crystal	symmetry	measured	method	result
K2PrI5	Pnma, #62	-	HSE06 hybrid DFT	high-frequency dielectric constant 3.85; refr. index 1.96; double refraction 0.055; below-bandgap Fresnel reflectance 0.106; αe 36.6 Å³ per formula unit
lutetium thiophosphate	P2_1/c, #14	-	HSE06 hybrid DFT	high-frequency dielectric constant 4.75; refr. index 2.18; double refraction 0.301; below-bandgap Fresnel reflectance 0.138; αe 18.2 Å³ per formula unit
FeSeO4	Cmcm	-	r2SCAN+U and HSE06	high-frequency dielectric constant 3.27; ionic dielectric constant 4.22; refr. index 1.81; double refraction 0.046; below-bandgap Fresnel reflectance 0.083; αe 7.78 Å³ per formula unit
Ba4Ta2O9	P6_3/m, #176	-	r2SCAN meta-GGA	high-frequency dielectric constant 3.63; ionic dielectric constant 13.4; refr. index 1.91; double refraction 0.103; below-bandgap Fresnel reflectance 0.097; αe 29.7 Å³ per formula unit
ilmenite cobalt titanate	-	electronic permittivity = 4.08 (ilmenite, single crystal, along c, 300 K, far-infrared reflectivity fit)	HSE06 hybrid DFT	high-frequency dielectric constant 5.16; refr. index 2.27; double refraction 0.173; below-bandgap Fresnel reflectance 0.151; αe 7.18 Å³ per formula unit
Ba3MgW2O9	C2, #5	-	HSE06 hybrid DFT	high-frequency dielectric constant 5.73; refr. index 2.39; double refraction 0.165; below-bandgap Fresnel reflectance 0.169; αe 29.6 Å³ per formula unit
Cu3NbTe2Se2	Cmm2	-	r2SCAN and r2SCAN+rVV10	high-frequency dielectric constant 8.32; ionic dielectric constant 0.31; refr. index 2.88; double refraction 0.132; below-bandgap Fresnel reflectance 0.235; αe 32.4 Å³ per formula unit
GaAl2VO6	R3	-	HSE06 hybrid DFT	high-frequency dielectric constant 3.77; refr. index 1.94; double refraction 0.046; below-bandgap Fresnel reflectance 0.103; αe 10.5 Å³ per formula unit